Within r2SCAN, SrCdSi (space group P6$_3$/mmc, no. 194) is found to have a formation energy of -0.44 eV/atom.

Within PET-MAD-S 1.6 (machine-learned potential), Ir5ZnAl4 (space group P4/mmm) is found to have a formation energy of -0.90 eV/atom.

In experiments on NaSe (P63/mmc), the formation enthalpy is -1.005 eV/atom (reaction calorimetry in liquid ammonia). NaSe (space group P63/mmc) was studied in r2SCAN, where its formation energy equals -1.00 eV/atom.

Sc$_2$GeTe (space group R$\bar{3}$m, no. 166) was studied in PBEsol, where its formation energy equals -1.07 eV/atom.

ordered Ga$_{0.6}$Al$_{0.4}$P$_{0.2}$As$_{0.8}$ (space group R3m, no. 160) was studied in LAK (remark: doubtful: it includes the strain energy of another functional's geometry), where its formation energy equals -0.53 eV/atom.

Within PBEsol, LuGaNb$_2$O$_8$ (space group Cm, no. 8) is found to have a formation energy of -2.73 eV/atom.

Within TM, CaCo2Ge2 (space group I4/mmm) is found to have a formation energy of -0.49 eV/atom.

Zn$_2$InPN$_4$ (space group I$\bar{4}$, no. 82) was studied in AM05, where its formation energy equals -0.42 eV/atom.

Ga3In2P4Sb (space group Imm2) was studied in HSE06, where its formation energy equals -0.34 eV/atom.

Within SOGGA, HfPbO$_4$ (space group I4$_1$/a, no. 88) (remark: doubtful: it includes the strain energy of another functional's geometry) is found to have a formation energy of -2.21 eV/atom.

Within PET-OMat-S (machine-learned potential), Ga$_2$AlSb$_2$As (space group Imm2, no. 44) is found to have a formation energy of -0.21 eV/atom.

Zr3InC (space group Pm-3m) was studied in PBEsol, where its formation energy equals -0.62 eV/atom.

Within optPBE-vdW, MgAgGaSe2S (space group P1) is found to have a formation energy of -0.79 eV/atom.

Within WC, Y2Sc3N5 (space group C2/m) (remark: doubtful: it includes the strain energy of another functional's geometry) is found to have a formation energy of -1.96 eV/atom.

Within HSE06, BaZn$_2$GeSn (space group I4mm, no. 107) is found to have a formation energy of -0.42 eV/atom.

wurtz-stannite Cu$_2$HgSiS$_4$ was studied in LDA, where its formation energy equals -0.64 eV/atom.